Simulation summary

With HSE06, we obtain for CaPt2Sn (space group P4/mmm, no. 123) an atomic volume of 19.1 Å3/atom.
Calculations on Ta8SiGe3 (space group P422, no. 89) with r²SCAN yield an atomic volume of 16.6 Å3/atom.
Calculations on MgCdS2 (space group Cm) with HSE06 yield a calculated VBM–CBM gap of 3.12 eV.
Calculations on zinc metavanadate (space group Amm2, no. 38) with SevenNet-l3i5+D3(BJ) (machine-learned potential) yield a minimum optical phonon frequency ω_min at the Γ point (imaginary modes negative) of 43.82 cm⁻¹.
Calculations on BaAg2Se2 (space group I4/mmm, no. 139) with PBEsol yield an elastic constant C33 of 90.18 GPa, an elastic constant C44 of 17.50 GPa, an isotropic Poisson ratio (VRH) of 0.328, a polycrystalline longitudinal sound velocity of 3.491 km s⁻¹, a speed of sound (shear waves, polycrystal) of 1.766 km s⁻¹ and a θ_D^el of 205.0 K.
Calculations on NaFeS2 (space group C2/m) with MS0 (remark: not the ground state; doubtful: it relaxed to a cell whose proportions differ from the given one's by over 8%) yield an E_f of -0.58 eV atom⁻¹.
Calculations on Ti6AgGe (space group P-6m2, no. 187) with PBEsol+DMFT yield a max. long-lived d moment (PM state) of 0.285 Bohr magnetons, a largest instantaneous d-shell magnetic moment of 1.697 Bohr magnetons and a mass enhancement factor of 1.298.
With M06-SX, we obtain for MgPb2Sn2S5 (space group Imm2) (on the lattice of MgPb2Sn2Se5) (remark: doubtful: the cells may differ in a second way, such as a distortion that only some of them made, so their differences needn't come from the stated change) a calculated VBM–CBM gap of 1.11 eV.
Calculations on vanadium aluminum carbide MAX phase (space group P6_3/mmc, no. 194) (+3% uniaxial strain along [1-100]) with PBEsol (remark: without LO-TO splitting) yield a maximum zone-center phonon frequency (no LO-TO splitting) of 724 cm⁻¹.
With r²SCAN+SOC, we obtain for NiAlGe (space group F-43m) an atomic volume of 14.6 Å3/atom.
With MACE-MPA-0 (machine-learned potential), we obtain for LiC2S2 (space group C2/m) a minimum optical phonon frequency ω_min at the Γ point (imaginary modes negative) of 48.44 cm⁻¹.
With r²SCAN, we obtain for SrAlF6 (space group Fm-3m) (+1.2% biaxial strain in the (001) plane) (remark: without LO-TO splitting) a maximum zone-center phonon frequency (no LO-TO splitting) of 601 cm⁻¹.
Calculations on Ni5In (space group Cmmm, no. 65) with r²SCAN yield a calculated VBM–CBM gap of 0.00 eV.
In the lab, Ni3Ga (Pm-3m) shows a = 3.582 Å (ordered Cu3Au type). Calculations on gamma′-Ni3Ga with r²SCAN yield a lattice parameter a of 3.539 Å, a D_calc of 9.208 g/cc, a ⟨d_NN⟩ of 2.502 Å and a mean interatomic distance between nickel and its 12 nearest neighbouring atoms of 2.502 Å.
In the lab, SiSe2 (Ibam) shows a volume of 28.25 Å³/atom (diffraction). Calculations on silicon diselenide (space group I-42d, no. 122) with r²SCAN+D3(BJ) yield an atomic volume of 25.5 Å3/atom.
In the lab, unstrained AlAs (F-43m) shows a smallest direct gap of 3.02 eV (at room temperature). With r²SCAN+D3(BJ), we obtain for aluminum arsenide (+1% biaxial strain in the (111) plane) a calculated lowest direct band-gap energy E_dir of 2.428 eV.